Computed values

When TiSnO2 (R-3m) is calculated with SevenNet-l3i5 (machine-learned potential), the mean atomic volume is 17.0 Å^3/atom.
We ran PBE+D3 on CdSnO2 (P4mm) and found that its mean atomic volume is 18.3 Å^3/atom.
When CaCO3 (Pnma) (+0.8% biaxial strain in the (001) plane) is calculated with PBE, the mean atomic volume is 13.0 Å^3/atom. Experimentally, unstrained CaCO3 (Pnma) has a volume of 11.36 Å³/atom (diffraction).
We ran Tersoff (force field) on ordered Si0.5Ge0.5 (R-3m) (+3% uniaxial strain along [11-20]) and found that its mean atomic volume is 21.6 Å^3/atom.
We ran optB88-vdW on NaCl-type YAs and found that its mean atomic volume is 24.7 Å^3/atom. Measurements on YAs (Fm-3m) find a volume of 24.21 Å³/atom (diffraction).
We ran MS2 on GaNi2Ru (Fm-3m) (remark: doubtful) and found that its mean atomic volume is 12.0 Å^3/atom.
When VBiPb2O6 (P4/mmm) is calculated with PBEsol+U (remark: not the ground state), the mean atomic volume is 14.0 Å^3/atom. Experiment gives VBiPb2O6 (Pc) a volume of 16.36 Å³/atom (diffraction).
We ran r2SCAN on CuLiS (P4/nmm) and found that its mean atomic volume is 14.4 Å^3/atom.
When La2Ni2Ga3Al (Amm2) (+3% biaxial strain in the (010) plane) is calculated with PBE, the mean atomic volume is 21.2 Å^3/atom.
We ran PBEsol on Lu2PBi (R-3m) and found that its mean atomic volume is 24.1 Å^3/atom.
We ran PET-MAD-S 1.6 (machine-learned potential) on Bi2Ag3SbSe6 (P-3m1) and found that its mean atomic volume is 24.6 Å^3/atom.
When ordered Ta0.5Nb0.5P (Pmm2) (+1% uniaxial strain along [100]) is calculated with LDA, the mean atomic volume is 15.5 Å^3/atom.